Computed values

crystal & symmetry & case & functional & work function Φ [eV] & experimental value \\
\hline
S2Ta & R-3m & sheet, 2 layers & PBE+D3(BJ) & 5.09 & S2Ta (P63/mmc): work function = 5.6 eV \\
costibite CoSSb (100) surface & Pmn21 & 7.2 Å film & r2SCAN & 4.88 & - \\
AgS (010) surface & C2/c & 8.5 Å film & PBEsol & 5.16 & - \\
ZrGa2-type Al2Ti (100) surface & - & 3.9 Å film & r2SCAN & 4.23 & - \\